As measured, CoS2 (Pa-3) has an ordered moment of 0.85 μB (for Co, neutron diffraction). We ran GGA-PBEsol on CoS2 (Pa-3) and found that its density of states within about 0.4 eV of the Fermi energy is 0.620 states/eV per atom, its spin polarisation of the electronic states near the Fermi level is 13.98 % and its largest single-site spin moment (m_max) is 0.705 Bohr magnetons. When a (100)-oriented Ir5Ta surface (#65) (7.7 Å thick film) is calculated with MS0, the work function Φ is 5.19 eV. When a (110)-oriented RhMgSb surface (#216) (10.9 Å thick film) is calculated with r2SCAN+SOC (remark: doubtful: it includes the strain energy of another functional's geometry), the surface formation energy is 1.05 J m-2. We ran GGA-PBEsol on Bi-site Cu (Cu_Bi) in Bi2SrO6 (#162) (1-in-6 replacement) and found that its substitution energy is 3.77 eV.